First-principles data

PBE+D3(BJ) run on SnPtSe4 (C2/m), sheet, 3 layers finished: E_vac − E_CBM = 4.91 eV
MS2 run on InAl₂BP₄ (P3m1), (11-20)-oriented surface, 9.4-Å-thick slab finished: E_vac − E_CBM = 3.87 eV
rev-vdW-DF2 run on η-Hf₃N₂ (R-3m), (11-20)-oriented surface, 11.2-Å-thick slab finished: mean density of states in a window of roughly ±0.2 eV centred on EF = 0.446 states/eV per atom
BLYP+D4 run on SrBiSbO₆ (P312) finished: electron effective mass = 0.45 m₀
PBE run on SiGe (P-6m2), (0001)-oriented surface, 19.4 Å thick hydrogen-passivated film (remark: doubtful: it includes the strain energy of another functional's geometry) finished: surface energy γ relative to the bulk crystal and gas-phase H₂ = 0.269 J m-2
MACE-MPA-0 (machine-learned potential) run on C54 TiSi2 (Fddd) finished: V/N = 14.0 Å³/atom; vs experimental value: volume = 14.14 Å³/atom (diffraction)
B3LYP run on Sr₂ZrTiO₆ (I4/m), (100)-oriented surface, 5.6-Å-thick slab finished: calculated energy band gap = 5.35 eV
PBEsol run on zinc-blende CdO, (110)-oriented surface, 7.2-Å-thick slab finished: valence band maximum below the vacuum level = 5.77 eV
PBEsol run on NaGdSSe (R3m), (11-20)-oriented surface, 6.1-Å-thick slab finished: valence band maximum below the vacuum level = 4.36 eV
PBEsol run on Hf2NbCN2 (Pmm2) finished: mean density of states in a window of roughly ±0.4 eV centred on EF = 0.295 states/eV per atom
r2SCAN run on rock-salt AgCl (Fm-3m), (001) surface, 14.0 Å film (remark: doubtful: it includes the strain energy of another functional's geometry) finished: surface energy = 0.25 J m-2
AM05 run on chalcopyrite MgSiN₂ (I-42d), (110)-oriented surface, 6.5-Å-thick slab (remark: doubtful: it includes the strain energy of another functional's geometry) finished: surface energy = 2.08 J m-2
PBE run on GaAlO₃ (R-3), (11-20)-oriented surface, 7.3-Å-thick slab finished: E_vac − E_CBM = 4.65 eV
WC run on TiSiO4 (Cmmm), (100) surface, 12.6 Å film (remark: doubtful: it includes the strain energy of another functional's geometry) finished: surface energy = 0.77 J m-2
AM05 run on SnGeO₄ (I-4m2) finished: calculated smallest valence-to-conduction band gap at the same k-point = 1.697 eV
PBEsol run on Co3NiB2 (Fmm2) finished: calculated density = 8.511 g/cm3, mean distance to the closest neighbouring atom = 2.095 Å, lattice parameter a = 4.135 Å, b = 6.979 Å, c lattice constant = 6.953 Å, mean nearest-neighbour (NN) distance of cobalt for a coordination number of 15 = 2.429 Å
PBEsol run on Zn2STe (P3m1), (11-20) surface, 4.0 Å film finished: valence band maximum below the vacuum level = 5.89 eV
LDA run on Ta (Im-3m), (111)-oriented surface, 3.8-Å-thick slab finished: electron work function = 4.25 eV; vs experimental value: work function = 4 eV (bcc, single crystal, (111) face, thermionic emission)
PBE run on GaVC₂ (P3m1), (11-20)-oriented surface, 5.1-Å-thick slab finished: electron work function = 4.36 eV
PBEsol run on CdSnSb₂ (R3m), (11-20)-oriented surface, 9.4-Å-thick slab (remark: doubtful: the gap is so narrow that the bands may be crossed or inverted) finished: calculated energy band gap = 0.11 eV
PBE run on D023 ZrAl₃, (100)-oriented surface, 4.0-Å-thick slab (remark: doubtful: it includes the strain energy of another functional's geometry) finished: surface energy = 1.78 J m-2
PBE0@PBE run on Ga5AlN6 (P31m), (10-10) surface, 4.8 Å film finished: calculated smallest valence-to-conduction band gap at the same k-point = 3.245 eV
PBEsol run on Zr₂CN (Pmmm), +3% biaxial epitaxial strain on (100), i.e. {110} referred to the cubic parent cell finished: lattice parameter a = 3.211 Å, b = 3.358 Å, c lattice constant = 4.751 Å
r2SCAN run on CdBiS₂Br (C2/m) finished: mean nearest-neighbour (NN) distance of bromine for a coordination number of 2 = 2.800 Å
r2SCAN run on Hf₄C₃N (Pm-3m) (remark: doubtful: it includes the strain energy of another functional's geometry) finished: formation energy from the elements = -1.45 eV atom⁻¹
PET-OMat-S (machine-learned potential) run on Ti₃Sn (Pm-3m), neutral titanium on the tin site (Ti_Sn), tin-rich, 32 atoms/cell finished: formation energy = 1.44 eV
PET-OMAD-S (machine-learned potential) run on TaNbC₂ (P3m1), lead substitutional on tantalum (Pb_Ta), 1 in every 9 substituted finished: ΔE_sub = 4.83 eV
PBEsol run on InGaP2 (Pmn21), (100) surface, 6.0 Å film finished: surface energy = 0.80 J m-2
HSE06@PBE run on GaAlS₃ (C2/m), (100)-oriented surface, 22.7-Å-thick slab finished: E_vac − E_CBM = 5.00 eV
PBEsol run on HfZrO₄ (I4₁/a), neutral zirconium on the hafnium site (Zr_Hf), 24-atom supercell, referenced to the pure elements finished: formation energy = 0.07 eV
PBEsol run on RhCo (R-3m), (11-20)-oriented surface, 3.9-Å-thick slab finished: mean density of states in a window of roughly ±0.2 eV centred on EF = 1.811 states/eV per atom, spin polarization near the Fermi level = -26.11 %, largest on-site spin moment = 1.976 μ_B
r2SCAN run on Li₂CdSiGe₂ (R3m), neutral germanium on the silicon site (Ge_Si), 24-atom host supercell finished: mean density of states in a window of roughly ±0.4 eV centred on EF = 0.199 states/eV per atom